r2SCAN, quasi-harmonic to first order predicts that Sn2ZrO6 (space group P4_2/mnm) has a r²SCAN orientation-averaged coefficient of linear thermal expansion at 300 K of 3.1 ppm/K, a linear thermal expansivity α averaged from 300 K to 1000 K using the r2SCAN meta-GGA of 4.3 ppm/K, a thermodynamic Gruneisen parameter γth at T = 300 K from the r2SCAN meta-GGA of 0.73 and an isochoric temperature derivative of pressure at 300 K from r2SCAN of 1.84 MPa/K.

r2SCAN, quasi-harmonic to first order predicts that ZrSc2S5 (space group C2/m) has a r²SCAN orientation-averaged coefficient of linear thermal expansion at 300 K of 10.5 ppm/K, a linear thermal expansivity α averaged from 300 K to 1000 K using the r2SCAN meta-GGA of 11.2 ppm/K, a thermodynamic Gruneisen parameter γth at T = 300 K from the r2SCAN meta-GGA of 0.85 and an isochoric temperature derivative of pressure at 300 K from r2SCAN of 1.40 MPa/K.

r2SCAN, quasi-harmonic to first order predicts that zinc-blende GeSi (space group F-43m) has a r²SCAN orientation-averaged coefficient of linear thermal expansion at 300 K of 4.5 ppm/K, a linear thermal expansivity α averaged from 300 K to 1000 K using the r2SCAN meta-GGA of 5.4 ppm/K, a thermodynamic Gruneisen parameter γth at T = 300 K from the r2SCAN meta-GGA of 0.68 and an isochoric temperature derivative of pressure at 300 K from r2SCAN of 1.13 MPa/K.

r2SCAN, quasi-harmonic to first order predicts that chalcopyrite BeSiP2 has a r²SCAN orientation-averaged coefficient of linear thermal expansion at 300 K of 4.5 ppm/K, a linear thermal expansivity α averaged from 300 K to 1000 K using the r2SCAN meta-GGA of 6.1 ppm/K, a thermodynamic Gruneisen parameter γth at T = 300 K from the r2SCAN meta-GGA of 0.71, an isochoric temperature derivative of pressure at 300 K from r2SCAN of 1.31 MPa/K, an axial thermal expansivity along a at T = 300 K from r²SCAN of 4.7 ppm/K and a r2SCAN b-axis CTE at 300 K of 4.7 ppm/K.

r2SCAN, quasi-harmonic to first order predicts that NbNdO4 (space group C2/c) has a r²SCAN orientation-averaged coefficient of linear thermal expansion at 300 K of 17.2 ppm/K, a thermodynamic Gruneisen parameter γth at T = 300 K from the r2SCAN meta-GGA of 2.18, an isochoric temperature derivative of pressure at 300 K from r2SCAN of 5.15 MPa/K, an axial thermal expansivity along a at T = 300 K from r²SCAN of 50.1 ppm/K, a r2SCAN b-axis CTE at 300 K of 23.7 ppm/K and an αc (300 K, r²SCAN) of -28.9 ppm/K. Measurements on it find a linear thermal expansion coefficient of 10.3 10⁻⁶/K (fergusonite, dilatometry).

r2SCAN, quasi-harmonic to first order gives Ga2PtO5 (space group C2/m) a r²SCAN orientation-averaged coefficient of linear thermal expansion at 300 K of 4.1 ppm/K, a linear thermal expansivity α averaged from 300 K to 1000 K using the r2SCAN meta-GGA of 5.5 ppm/K, a thermodynamic Gruneisen parameter γth at T = 300 K from the r2SCAN meta-GGA of 0.47 and an isochoric temperature derivative of pressure at 300 K from r2SCAN of 1.15 MPa/K.

r2SCAN, quasi-harmonic to first order gives AlFeN2 (space group P-4m2) a r²SCAN orientation-averaged coefficient of linear thermal expansion at 300 K of 3.0 ppm/K, a linear thermal expansivity α averaged from 300 K to 1000 K using the r2SCAN meta-GGA of 4.7 ppm/K, a thermodynamic Gruneisen parameter γth at T = 300 K from the r2SCAN meta-GGA of 0.66 and an isochoric temperature derivative of pressure at 300 K from r2SCAN of 1.70 MPa/K.

r2SCAN, quasi-harmonic to first order predicts that C15 Co2Hf (space group Fd-3m) has a r²SCAN orientation-averaged coefficient of linear thermal expansion at 300 K of 8.7 ppm/K, a linear thermal expansivity α averaged from 300 K to 1000 K using the r2SCAN meta-GGA of 9.2 ppm/K, a thermodynamic Gruneisen parameter γth at T = 300 K from the r2SCAN meta-GGA of 1.64 and an isochoric temperature derivative of pressure at 300 K from r2SCAN of 4.70 MPa/K.

r2SCAN+rVV10, quasi-harmonic to first order gives Bi2O3 (space group Fd-3m) a r²SCAN orientation-averaged coefficient of linear thermal expansion at 300 K of 13.5 ppm/K, a linear thermal expansivity α averaged from 300 K to 1000 K using the r2SCAN meta-GGA of 14.0 ppm/K, a thermodynamic Gruneisen parameter γth at T = 300 K from the r2SCAN meta-GGA of 0.81 and an isochoric temperature derivative of pressure at 300 K from r2SCAN of 1.61 MPa/K. Measurements on Bi2O3 (P21/c) find a linear thermal expansion coefficient of 11 10⁻⁶/K (powder, 295 to 1003 K, high-temperature X-ray diffraction).

r2SCAN, quasi-harmonic to first order gives Ag2Li3F4 (space group R-3m) a r²SCAN orientation-averaged coefficient of linear thermal expansion at 300 K of 31.7 ppm/K, a thermodynamic Gruneisen parameter γth at T = 300 K from the r2SCAN meta-GGA of 2.14 and an isochoric temperature derivative of pressure at 300 K from r2SCAN of 7.45 MPa/K.

r2SCAN, quasi-harmonic to first order predicts that gamma-Y2Si2O7 has a r²SCAN orientation-averaged coefficient of linear thermal expansion at 300 K of 1.6 ppm/K, a linear thermal expansivity α averaged from 300 K to 1000 K using the r2SCAN meta-GGA of 2.8 ppm/K, a thermodynamic Gruneisen parameter γth at T = 300 K from the r2SCAN meta-GGA of 0.30 and an isochoric temperature derivative of pressure at 300 K from r2SCAN of 0.66 MPa/K. In the lab, it shows a linear thermal expansion coefficient of 3.9 10⁻⁶/K (γ, ceramic, 300 to 1527 K).

r2SCAN, quasi-harmonic to first order predicts that Er2O6S (space group C2/c) has a r²SCAN orientation-averaged coefficient of linear thermal expansion at 300 K of 10.4 ppm/K, a linear thermal expansivity α averaged from 300 K to 1000 K using the r2SCAN meta-GGA of 11.7 ppm/K, a thermodynamic Gruneisen parameter γth at T = 300 K from the r2SCAN meta-GGA of 1.70 and an isochoric temperature derivative of pressure at 300 K from r2SCAN of 4.29 MPa/K.

r2SCAN, quasi-harmonic to first order predicts that GaCo4Fe (space group C2/m) has a r²SCAN orientation-averaged coefficient of linear thermal expansion at 300 K of 9.7 ppm/K, a linear thermal expansivity α averaged from 300 K to 1000 K using the r2SCAN meta-GGA of 10.4 ppm/K, a thermodynamic Gruneisen parameter γth at T = 300 K from the r2SCAN meta-GGA of 1.53 and an isochoric temperature derivative of pressure at 300 K from r2SCAN of 5.13 MPa/K.

r2SCAN, quasi-harmonic to first order gives Ni3MgC (space group Pm-3m) a r²SCAN orientation-averaged coefficient of linear thermal expansion at 300 K of 9.0 ppm/K, a linear thermal expansivity α averaged from 300 K to 1000 K using the r2SCAN meta-GGA of 10.2 ppm/K, a thermodynamic Gruneisen parameter γth at T = 300 K from the r2SCAN meta-GGA of 1.50 and an isochoric temperature derivative of pressure at 300 K from r2SCAN of 4.94 MPa/K.

r2SCAN, quasi-harmonic to first order gives IrOs11Si12 (space group P1) a r²SCAN orientation-averaged coefficient of linear thermal expansion at 300 K of 3.8 ppm/K, a linear thermal expansivity α averaged from 300 K to 1000 K using the r2SCAN meta-GGA of 4.1 ppm/K, a thermodynamic Gruneisen parameter γth at T = 300 K from the r2SCAN meta-GGA of 0.88 and an isochoric temperature derivative of pressure at 300 K from r2SCAN of 2.37 MPa/K.

r2SCAN, quasi-harmonic to first order gives IrCo4Fe (space group P4/mmm) a r²SCAN orientation-averaged coefficient of linear thermal expansion at 300 K of 7.5 ppm/K, a linear thermal expansivity α averaged from 300 K to 1000 K using the r2SCAN meta-GGA of 7.9 ppm/K, a thermodynamic Gruneisen parameter γth at T = 300 K from the r2SCAN meta-GGA of 1.45 and an isochoric temperature derivative of pressure at 300 K from r2SCAN of 4.77 MPa/K.

r2SCAN, quasi-harmonic to first order predicts that elpasolite FeKCs2F6 has a r²SCAN orientation-averaged coefficient of linear thermal expansion at 300 K of 26.4 ppm/K, a thermodynamic Gruneisen parameter γth at T = 300 K from the r2SCAN meta-GGA of 1.51 and an isochoric temperature derivative of pressure at 300 K from r2SCAN of 3.03 MPa/K.

r2SCAN, quasi-harmonic to first order gives fergusonite NbGdO4 a r²SCAN orientation-averaged coefficient of linear thermal expansion at 300 K of 11.0 ppm/K, a thermodynamic Gruneisen parameter γth at T = 300 K from the r2SCAN meta-GGA of 1.76, an isochoric temperature derivative of pressure at 300 K from r2SCAN of 4.39 MPa/K, an axial thermal expansivity along a at T = 300 K from r²SCAN of 21.6 ppm/K, a r2SCAN b-axis CTE at 300 K of 13.0 ppm/K and an αc (300 K, r²SCAN) of -5.6 ppm/K.

r2SCAN, quasi-harmonic to first order gives AlAsO4 (space group I4_1md) a r²SCAN orientation-averaged coefficient of linear thermal expansion at 300 K of 6.0 ppm/K, a linear thermal expansivity α averaged from 300 K to 1000 K using the r2SCAN meta-GGA of 8.0 ppm/K, a thermodynamic Gruneisen parameter γth at T = 300 K from the r2SCAN meta-GGA of 1.32 and an isochoric temperature derivative of pressure at 300 K from r2SCAN of 3.93 MPa/K.

r2SCAN, quasi-harmonic to first order predicts that Al6MgCa3O13 (space group R3m) has a r²SCAN orientation-averaged coefficient of linear thermal expansion at 300 K of 2.2 ppm/K, a linear thermal expansivity α averaged from 300 K to 1000 K using the r2SCAN meta-GGA of 3.8 ppm/K, a thermodynamic Gruneisen parameter γth at T = 300 K from the r2SCAN meta-GGA of 0.33 and an isochoric temperature derivative of pressure at 300 K from r2SCAN of 0.65 MPa/K.

r2SCAN, quasi-harmonic to first order gives WY2O6 (space group P2_12_12_1) a r²SCAN orientation-averaged coefficient of linear thermal expansion at 300 K of 6.7 ppm/K, a linear thermal expansivity α averaged from 300 K to 1000 K using the r2SCAN meta-GGA of 7.8 ppm/K, a thermodynamic Gruneisen parameter γth at T = 300 K from the r2SCAN meta-GGA of 1.19 and an isochoric temperature derivative of pressure at 300 K from r2SCAN of 2.90 MPa/K.

r2SCAN, quasi-harmonic to first order gives BiSrNa (space group P-62m) a r²SCAN orientation-averaged coefficient of linear thermal expansion at 300 K of 19.8 ppm/K, a thermodynamic Gruneisen parameter γth at T = 300 K from the r2SCAN meta-GGA of 1.37 and an isochoric temperature derivative of pressure at 300 K from r2SCAN of 1.64 MPa/K.

r2SCAN, quasi-harmonic to first order gives NiLa2N2 (space group I4/mmm) a r²SCAN orientation-averaged coefficient of linear thermal expansion at 300 K of 8.3 ppm/K, a linear thermal expansivity α averaged from 300 K to 1000 K using the r2SCAN meta-GGA of 9.1 ppm/K, a thermodynamic Gruneisen parameter γth at T = 300 K from the r2SCAN meta-GGA of 1.35 and an isochoric temperature derivative of pressure at 300 K from r2SCAN of 2.88 MPa/K.

r2SCAN, quasi-harmonic to first order gives MgSc2S4 (space group Fd-3m) a r²SCAN orientation-averaged coefficient of linear thermal expansion at 300 K of 7.4 ppm/K, a linear thermal expansivity α averaged from 300 K to 1000 K using the r2SCAN meta-GGA of 8.3 ppm/K, a thermodynamic Gruneisen parameter γth at T = 300 K from the r2SCAN meta-GGA of 0.98 and an isochoric temperature derivative of pressure at 300 K from r2SCAN of 1.66 MPa/K.